Within GGA-PBE, Ba2ZrSnO6 [Fm-3m] is found to have a mean electron effective mass of 0.46 electron masses.
TaVSe5 [I4mm] was studied in vdW-DF-cx, where its density of states within about 0.2 eV of the Fermi level equals 0.627 states/eV per atom and its spin polarisation near the Fermi level equals 12.91 %.
Within WC, rhombohedral Cr2Se3 [R-3] (biaxially strained by +1.2% in the (0001) plane) (remark: doubtful) is found to have a density of states within about 0.2 eV of the Fermi level of 0.182 states/eV per atom and a spin polarisation near the Fermi level of 96.58 %.
beta-ZnP2O6 (uniaxial strain ε = +2% along [100]) was studied in CHGNet 0.3.0 (machine-learned potential), where its volume equals 14.2 Å³ per atom. Experimentally, unstrained ZnP2O6 (Cc) has a volume of 13.17 Å³/atom (293 K, diffraction).
TaWAs2 [Pmm2] (-2.4% biaxial strain in the (100) plane) was studied in PET-OMat-S (machine-learned potential), where its lowest optical phonon at the zone centre (negative if imaginary) equals 75.37 cm⁻¹.
In2GeSiO7 [Cm] (biaxially strained by +1.2% in the (010) plane) was studied in SevenNet-l3i5 (machine-learned potential), where its energy relative to the unstrained cell equals 2.154 meV/atom and its mean in-plane stress, positive in tension equals 2.250 GPa.
Within B3PW91, WMoS2Se2 [P-6m2] (+1% biaxial strain in the (0001) plane) is found to have a calculated band gap of 1.18 eV. When WMoS2Se2 (alloy, P63/mmc) is measured, the optical gap is 1.74 eV (nanostructure, UV-Vis absorbance).
Within GGA-PBEsol, 2H-SiC (biaxially strained by -2% in the (0001) plane) is found to have a calculated band gap of 1.84 eV. Measurements on unstrained SiC (2H, P63mc) find a band gap of 3.2 eV.
rock-salt CaO was studied in GW (G0W0 from PBE), where its calculated band gap equals 5.95 eV. Experiment gives it a band gap of 7.0 eV.
Within GGA-PBE, CdGa2O4 spinel (uniaxial strain ε = +2% along [110]) is found to have an energy relative to the unstrained cell of 1.898 meV/atom and a uniaxial stress, positive in tension of 2.978 GPa.
Within DFT-LDA, chalcopyrite MgSiN2 [I-42d] is found to have a volume of 10.4 Å³ per atom.
PbZnTe2 [R-3m] was studied in PET-OMAD-S (machine-learned potential), where its volume equals 27.5 Å³ per atom.